Calculated properties

Formula, Space group, Case, Theory, Result, experiment
Co2Fe5, "C2/m, #12", "(110) facet, 7.7 Å film", DFT-PBEsol, workfunction 4.60 eV, -
Li3Sb, Pm-3m, "(111) surface, 4.7 Å film", DFT (LDA), nearest-neighbor distance averaged over all atoms 2.781 Å; slab thickness d between the centres of the outermost atoms 2.315 Å; separation of the closest pair of atoms 2.773 Å, -
SnPbTe2, "Pmma, #51", "In-for-Pb substitution, 25% In", DFT-PBE, electronic DOS in a window of about ±0.4 eV centered on the Fermi energy 0.209 states/eV per atom, -
SrHfO3 (strontium hafnate), "Pnma, #62", "neutral missing O atom (site 1 of 2), 40-atom cell", DFT (r2SCAN), mean outward relaxation of the nearest neighbours around the defect -0.013 Å; greatest distance moved by any host atom 0.060 Å, -
Zn2CdMgO4, "Amm2, #38", -, MACE-MPA-0 (machine-learned potential), B_0 96 GPa, -
MgO, Fm-3m, "(001) surface, 6.3 Å film", DFT (r2SCAN), EA 1.30 eV, MgO (Fm-3m): electron affinity = 0.85 eV
HgZnS2, P63mc, "Br substituting for S (next to 1 Hg and 3 Zn), 1 in 16", DFT (r2SCAN), substitution energy E_sub 0.87 eV, -
CsSrCl3, Cmcm, "(110) surface, 12.4 Å film", PBE+D3, EA 1.48 eV, -
SnTi2Pb3O9, "Cmm2, #35", "neutral missing Pb atom (site 1 of 2), 30-atom cell, from the pure elements", DFT-PBE, ΔE_f 3.99 eV, -
Bi2Sb2STe5, "Pm, #6", "sheet, 3 layers", PBE+D3(BJ), cleavage energy E_cl 0.41 J/m², -
rhombohedral bismuth, "R-3m, #166", "(10-11) facet, 18.6 Å film", DFT-PBEsol, nearest-neighbor distance averaged over all atoms 3.089 Å; slab thickness d between the centres of the outermost atoms 16.81 Å; separation of the closest pair of atoms 3.086 Å, -
AlCuCo2, "C2/c, #15", "(001) facet, 4.1 Å film", DFT-PBEsol, nearest-neighbor distance averaged over all atoms 2.396 Å; slab thickness d between the centres of the outermost atoms 2.447 Å; separation of the closest pair of atoms 2.299 Å, -
CsRb, P4/mmm, "(100) surface, 13.9 Å film", DFT-PBE, E_surf 0.08 J/m², -
rutile (titanium dioxide), -, "Ga-for-Ti substitution, 1 in 8", DFT-PBEsol, substitution energy E_sub 5.53 eV, -
WS2 (tungsten disulfide), "P63/mmc, #194", "sheet, 4 layers", PBE+D3(BJ), cleavage energy E_cl 0.59 J/m², -
tetragonal zirconia, -, "(100) facet, 7.1 Å film", DFT (LDA), ionization energy 6.04 eV, -
Nb2LiNaO6, "R3, #146", -, DFT-PBEsol, V/N 11.3 Å^3/atom, -
GaAlAs2, P1, "neutral As vacancy (site 4 of 4), 32-atom cell, from the pure elements", DFT-PBEsol, ΔE_f 3.69 eV, -
AlGa2In2As5, "R3m, #160", -, DFT-PBEsol, V/N 24.9 Å^3/atom, -
BiSn3Ni3, "Cm, #8", "(010) facet, 8.2 Å film", DFT (r2SCAN), E_surf 0.98 J/m², -
Cu2ZrSc, "P4/mmm, #123", "(110) facet, 9.0 Å film", DFT-PBE, workfunction 3.61 eV, -
CoNbTe2, -, "Ni-for-Co substitution in a sheet, 1 in 8", DFT-PBEsol, a-axis lattice constant 6.240 Å; unit cell dimension b 7.662 Å; thickness between the outermost atoms 4.678 Å; average bond length at the dopant site (9 nearest neighbors) 2.630 Å; ΔA_atom/A_atom 0.297 %, -
SnSeS, -, sheet, DFT (LDA), a-axis lattice constant 3.693 Å; nearest-neighbor distance averaged over all atoms 2.600 Å; thickness between the outermost atoms 3.218 Å; average bond length from S to its 3 closest atoms 2.571 Å; average bond length from Se to its 3 closest atoms 2.671 Å, -
orthorhombic CoMnSi, -, -, DFT-PBE, a-axis lattice constant 5.711 Å; unit cell dimension b 3.652 Å; lattice parameter c 6.863 Å; calculated density 6.587 g/cm³; nearest-neighbor distance averaged over all atoms 2.343 Å; separation of the closest pair of atoms 2.259 Å, "a = 5.835 Å (powder, Guinier X-ray diffraction, on the paper's own axes)"